1. MgCoTe₃ in R3̄: r²SCAN+rVV10 volume 24.3 Å³ per atom
2. NiIrO₄ in P4̄2₁m: r²SCAN+U volume 10.1 Å³ per atom
3. Bi₂IrSe₅ in P1̄: r²SCAN+rVV10 volume 26.9 Å³ per atom
4. PdTe2 in P-3m1: DFT-PBEsol volume 23.9 Å³ per atom; vs measured: volume = 23.90 Å³/atom (113 K, diffraction)
5. Ti2TaC in C2/m: DFT-r2SCAN volume 14.7 Å³ per atom
6. Mo₂SiO₅ in P2₁/c: DFT-r2SCAN volume 10.4 Å³ per atom
7. BaNb2Co2As4 in P21/m: DFT-r2SCAN volume 20.0 Å³ per atom
8. LiScP in P6̄2m: DFT-r2SCAN volume 15.9 Å³ per atom
9. Sc5Si2 in C2/m: DFT-r2SCAN volume 21.6 Å³ per atom
10. Cu3NiO6 in C2: r²SCAN+U volume 9.9 Å³ per atom
11. Ba₂MnAlN₃ in P6₃mc: DFT-r2SCAN volume 20.3 Å³ per atom
12. Y2Si5 in I41/amd: DFT-r2SCAN volume 19.5 Å³ per atom
13. Al₂C in P2₁/c: DFT-r2SCAN volume 12.8 Å³ per atom
14. TaZn in Pnma: DFT-r2SCAN volume 15.7 Å³ per atom
15. ZnIn2Te4 in I-42m: r²SCAN+rVV10 volume 33.6 Å³ per atom
16. Tl₄SiO₄ in P2₁3: DFT-r2SCAN volume 21.2 Å³ per atom
17. CuGa3O5 in P21/m: DFT-r2SCAN volume 10.6 Å³ per atom
18. Si3As2S3 in P1: r²SCAN+rVV10 volume 23.5 Å³ per atom
19. LaYMgO4 in P21/c: r²SCAN+rVV10 volume 13.3 Å³ per atom
20. BaIr₂Si₂ in I4/mmm, NM calculation: DFT-r2SCAN volume 20.1 Å³ per atom
21. CaZn₃Fe₈O₁₆ in C2: r²SCAN+U volume 11.0 Å³ per atom
22. Cu₅Te₂F in P1: r²SCAN+rVV10 volume 17.1 Å³ per atom
23. InGe3N5 in P21: DFT-r2SCAN volume 13.2 Å³ per atom
24. Sr₄HfZrO₈ in Cmmm: DFT-r2SCAN volume 15.3 Å³ per atom